chalcopyrite CdGeP2 in I-42d, Se substituting for Ge, 1 in 8 by LDA (remark: doubtful: it includes the strain energy of another functional's geometry) => substitutional energy 2.31 eV
SrCu3Ge2 in P63/mmc, neutral Sr interstitial, 36-atom cell, from the pure elements by HSE06 (remark: doubtful: it includes the strain energy of another functional's geometry) => defect formation energy 2.66 eV
Ba$_{4}$Pd$_{8}$As$_{4}$BiSb$_{3}$ in Amm2 by PBEsol (remark: doubtful: it relaxed to a cell whose proportions differ from the given one's by over 8%) => volume per atom 22.4 A^3/atom
TiO$_{2}$-II in Pbcn by HSE06 => calculated maximum bandgap in the neighbourhood of the Fermi energy 4.237 eV, calculated HOMO-LUMO gap 4.237 eV; vs experimental value: TiO2 (Pbcn): optical gap = 3.18 eV (nanostructure, roughly, taken as an indirect gap, at an unstated temperature, by EELS and diffuse reflectance, on a nanocrystalline powder)
FePt$_{2}$Ni in P4/mmm, Sn at the Ni position, 1 in 8 by MS1 (remark: doubtful: it includes the strain energy of another functional's geometry) => substitutional energy 0.10 eV
Mg$_{4}$Si$_{3}$GeP$_{2}$As$_{6}$ in P1 by PBEsol => heat of formation -0.30 eV per atom
CsRbLa2O4 in P-6m2 by LDA (remark: doubtful: it includes the strain energy of another functional's geometry) => heat of formation -2.79 eV per atom
CuTiGe in P63mc by PBEsol => DOS within ~0.4 eV of E$_{F}$ 0.504 states/eV per atom
Ca$_{8}$Mg$_{2}$Rh in C2/m by PET-MAD-S 1.6 (machine-learned potential) (remark: without LO-TO splitting) => highest-frequency Γ mode without LO–TO splitting 204 cm^-1
Ir$_{3}$Fe$_{4}$ in I4/mmm by PBEsol => volume per atom 12.4 A^3/atom
Ti2Co4Al3 in P-3m1, neutral Ti-on-Co antisite (8-fold site), 36-atom cell, from the pure elements by SevenNet-0 (machine-learned potential) => defect formation energy 1.08 eV
Ta$_{3}$Mo$_{2}$Fe in P4/mmm, (101) face, 9.0 Å film by HISS => E$_{vac}$ − E$_{F}$ 3.52 eV
Pt$_{4}$Ag in R$\bar{3}$m, (10$\bar{1}$1) face, 7.2 Å film by BEEF-vdW => DOS within ~0.2 eV of E$_{F}$ 1.363 states/eV per atom
Cd$_{3}$Zn$_{2}$S$_{2}$Se$_{3}$ in R3m, (11$\bar{2}$0) face, 8.2 Å film by HSE06 => calculated direct band gap 2.583 eV
ilmenite-type ZnTiO$_{3}$ in R$\bar{3}$, Ni at the Zn position, 1 in 8 by r2SCAN => lattice parameter a 5.066 Å, lattice parameter c 13.85 Å, average bond length at the dopant site (6 nearest neighbors) 2.080 Å, atomic volume change ΔΩ/Ω$_{0}$ -0.365 %
Cs2Pt3Te4 in Fmmm, (110) surface, 12.1 Å film by HSE06 => calculated VBM–CBM gap 0.00 eV
CdHg$_{2}$Zn$_{3}$Se$_{6}$ in Pmm2, neutral Se vacancy defect (site 4 of 6), 24-atom cell, from the pure elements by PET-OMat-S (machine-learned potential) => defect formation energy 2.56 eV
La$_{3}$ScZn$_{4}$ in P4/mmm, Ti at the Sc position, 1 in 4 by LDA => DOS within ~0.4 eV of E$_{F}$ 0.975 states/eV per atom
Be15FeCu16 in Fm-3m by PBEsol+SOC => DOS within ~0.4 eV of E$_{F}$ 0.323 states/eV per atom, largest local magnetic moment (spin contribution) 2.074 Bohr magnetons, highest atom-resolved orbital moment m$_{L}$ in absolute value 0.080 Bohr magnetons
L12 NbRu$_{3}$, Lu at the Nb position, 1 in 8 by r2SCAN (remark: doubtful) => substitutional energy 0.89 eV
GaAl5P6 in R3, Ni substituting for Al (site 2 of 3), 1 in 20 by LDA (remark: doubtful: the moment doesn't fit the electron count, so bands are partly filled on this k-mesh) => calculated maximum bandgap in the neighbourhood of the Fermi energy 1.166 eV, calculated HOMO-LUMO gap 0.000 eV
YSc$_{4}$ in I4/mmm, (110) face, 9.3 Å film by PBEsol => surface energy γ 1.18 J m-2
LaPd4B in P6/mmm, neutral Pd-on-La antisite (6-fold site), 36-atom cell by r2SCAN => DOS within ~0.4 eV of E$_{F}$ 0.359 states/eV per atom
CoI$_{3}$ in C2/m, freestanding sheet, 2 layers by HSE12 => VBM depth below vacuum 6.21 eV